DFT results

Q: What does PBEsol+DMFT at 600 K with a fixed double counting, paramagnetic give for tetragonal O1 Ra1 Te2 Ti2 (P4/mmm, #123) (double counting: fixed, kelvin: 600)?
A: The paramagnet's gap by DMFT is 0.0 eV, the mass enhancement by DMFT is 1.7, the electronic heat capacity coefficient γ by DMFT, per formula unit is 26.0 mJ/(mol K²), the paramagnet's largest lasting local moment along one axis by DMFT is 0.7 μB and the largest instantaneous local moment along one axis by DMFT is 1.69 μB.

Q: What does r²SCAN+rVV10 give for monoclinic Ac1 P1 S4 Th2 (P21/c, #14) (remark: the crystal is unstable)?
A: The energy to give off solid S is 1.87 eV per S atom.

Task: estimate the r²SCAN+U result for YbCrO3 orthochromite.
Answer: magnetic moment 0.0 μB per atom

Q: What does r²SCAN give for YPaW2N6 (Imm2)?
A: The formation energy is -1.2 eV per atom.

Q: What does r²SCAN give for cubic Cs1 F6 Rb1 Sr2 (Fm-3m, #225)?
A: The magnetic moment is 0.0 μB per atom.

Task: estimate the r²SCAN result for tetragonal Al3 Ni1 Th1 (I4mm, #107).
Answer: formation energy -0.6 eV per atom

Q: What does r²SCAN give for Y2PtC (R-3m)?
A: The density is 8.13 g/cm³, the energy above competing phases is 164 meV/atom, the cohesive energy is 6.12 eV/atom and the states at Fermi level is 0.01 per eV per atom.

Task: estimate the r²SCAN result for Cs2KCoI6 (Fm-3m).
Answer: density 4.37 g/cm³, energy above competing phases 118 meV/atom and cohesive energy 2.52 eV/atom

Q: What does HSEsol give for tetragonal F1 Na1 O4 Sr4 (I4/m, #87)?
A: The magnetic moment is 0.0 μB per atom.

Task: estimate the GGA-PBE result for scheelite-type NaIO4 (I41/a) (compare: mixture).
Answer: volume in PBE 15.13 Å³ per atom and formation energy in PBE -0.598 eV per atom
As measured, NaIO4 (I41/a) has a volume of 14.18 Å³/atom (diffraction) and a formation enthalpy of -429.3 kJ/mol (298.15 K).

Task: estimate the HSEsol result for Cs2CuSb (Cmcm).
Answer: volume 43 Å³ per atom

Task: estimate the r²SCAN+U+rVV10 result for orthorhombic Mn2 O4 Sr1 (Ama2, #40).
Answer: energy above competing phases 37 meV/atom

Q: What does HSE give for OsSb2Te (P-1)?
A: The calculated least direct gap is 0.76 eV.

Task: estimate the r²SCAN result for orthorhombic Ga1 Ta1 V1 (Cmcm, #63).
Answer: density 11.05 g/cm³, cohesive energy 5.43 eV/atom and states at Fermi level 0.74 per eV per atom

Q: What does r²SCAN give for tetragonal Ga2 O20 Si9 (I-4, #82)?
A: The density is 2.48 g/cm³, the energy above competing phases is 82 meV/atom and the cohesive energy is 6.15 eV/atom.

Q: What does GGA-PBE give for orthorhombic Ba2 Ca1 H2 Pb1 (Cmcm, #63)?
A: The density is 4.83 g/cm³, the energy above competing phases is 25 meV/atom and the cohesive energy is 2.73 eV/atom.